Calculated properties

Within r2SCAN, Lu15IrO24 (space group C2) is found to have a magnetic moment of 0.00 μB/atom.
Ti2Ta2O9 (space group C2/c, monoclinic) was studied in r2SCAN, where its average volume per atom equals 11.2 Å³ per atom.
Within r2SCAN, SnSO4 (space group Pnma, orthorhombic) is found to have an average volume per atom of 14.9 Å³ per atom. In experiments on it, the volume is 13.87 Å³/atom (diffraction).
Within r2SCAN, Li4Sr3CaGa3AlN8 (space group P-1, triclinic) is found to have an ε∞ (r2SCAN) of 5.41.
Within RPBE, the Ni2AuSn4 (0001) surface (space group R-3m, rhombohedral) is found to have a C adsorption energy (RPBE) of 3.72 eV.
Within r2SCAN, Zn2Ti3O8 (space group Cmc21, orthorhombic) is found to have a heat of formation of -2.78 eV per atom.
Within r2SCANh, Cu2CdSnTe3Se (space group Cm) is found to have a calculated electronic band gap of 0.64 eV.
Within r2SCAN, YHfAu5 (space group P4/nmm, tetragonal) is found to have a heat of formation of -0.64 eV per atom.
CaLa2Co (space group Pnma, orthorhombic) was studied in r2SCAN, where its density equals 5.05 g cm⁻³, its E_compound − E_competing phases equals 90 meV per atom, its cohesive energy equals 3.62 eV per atom and its density of states at the Fermi level equals 0.87 per eV per atom.
La (space group P63/mmc, hexagonal) was studied in r2SCAN+rVV10, where its average volume per atom equals 37.6 Å³ per atom. In experiments on La (Fm-3m), the volume is 37.03 Å³/atom (diffraction).
Within r2SCAN, Mg5Tc2N8 (space group Pm, monoclinic) is found to have an average volume per atom of 13.6 Å³ per atom.
Within r2SCAN, ScHf6N9 (space group P-31m, trigonal) is found to have a density of 9.79 g cm⁻³, an E_compound − E_competing phases of 102 meV per atom and a cohesive energy of 7.14 eV per atom.
Ca7Mn16SiAs16 (space group Cm, monoclinic) was studied in r2SCAN, where its average volume per atom equals 21.4 Å³ per atom.
Cr2W8N11 (space group Cmmm) was studied in r2SCAN, where its average volume per atom equals 11.3 Å³ per atom.
BaAsO3 (space group P21/c, monoclinic) was studied in r2SCAN, where its heat of formation equals -2.15 eV per atom.
Within r2SCAN, the (221) surface of Pd8Zn3Al4Ge (space group Pm-3m) is found to have a surface energy of 1.38 J m⁻².
Within r2SCAN+U, Cr2MoO6 (space group Pbcn, orthorhombic) is found to have a heat of formation of -2.15 eV per atom.
Within r2SCAN+rVV10, Mg2SnSe2I2 (space group R-3m, rhombohedral) is found to have an average volume per atom of 28.2 Å³ per atom.
InAl4N5 (space group P21, monoclinic) was studied in HSE06, where its magnetic moment equals 0.00 μB/atom.
the TiFeGe2 (1 1 0) surface (space group Pbam, orthorhombic) was studied in r2SCAN, where its electron work function equals 4.25 eV.
Ca4Nb2O9 (space group P21/c, monoclinic) was studied in r2SCAN+U, scaled to measurement, where its Mn²⁺ emission energy (r2SCAN+U) equals 1.66 eV.
ThNiBN (space group P4/nmm, tetragonal) was studied in r2SCAN+rVV10, where its average volume per atom equals 12.5 Å³ per atom.
Within r2SCAN, the IrSn2 (1 1 1) surface (space group Fm-3m, cubic) is found to have a surface energy of 0.82 J m⁻².
Ta2Al4C5 (space group R-3m) was studied in r2SCAN, where its average volume per atom equals 11.2 Å³ per atom.
Ni3Ga4 (space group R-3m) was studied in r2SCAN, where its average volume per atom equals 13.1 Å³ per atom. In experiments on Ni3Ga4 (Ia-3d), the volume is 13.27 Å³/atom (diffraction).
Within r2SCAN, the Mg13Al2O16 (1 0 -1) surface (space group C2/m, monoclinic) is found to have a surface energy of 1.01 J m⁻².
Within r2SCAN+U, Na3Dy4Cu24AuO32 (space group Im-3, cubic) (remark: 4f moments left out) is found to have a magnetic moment of 0.00 μB/atom.
Heusler LaCu2In was studied in PBEsol, where its bulk modulus equals 84 GPa.
Be2GeSiN4 (space group I-4, tetragonal) was studied in r2SCAN, where its average volume per atom equals 8.8 Å³ per atom.
W2Re3O2N8H5 (space group Cm, monoclinic) was studied in r2SCAN+rVV10, where its heat of formation equals -0.64 eV per atom.
dolomite-type SrSn(BO3)2 (space group R-3) was studied in HSE06, where its calculated electronic band gap equals 5.85 eV.
the L12 Ni3Ga (1 1 1) surface was studied in r2SCAN, where its electron work function equals 4.81 eV.